Computed values

As measured, KEuPSe4 (P21/m) has a volume of 29.30 Å³/atom (173 K, diffraction).
Q: What does r²SCAN+D3 give for KEuPSe4 in P21/m, No. 11?
A: The volume per atom is 28 Å³/atom.

Measurements on SbSeI (Pnma) find a volume of 31.15 Å³/atom (diffraction).
Q: What does rev-vdW-DF2 give for SbSeI in Pnma, No. 62?
A: The volume per atom is 32 Å³/atom.

Experimentally, Bi4O3(BO3)2 (P21/c) has a volume of 13.55 Å³/atom (diffraction).
Task: estimate the revPBE result for Bi4O3(BO3)2 in P21/c, No. 14.
Answer: volume per atom 15 Å³/atom

Task: estimate the r²SCANh result for Sr(N3)2 in Fddd, No. 70.
Answer: volume per atom 15 Å³/atom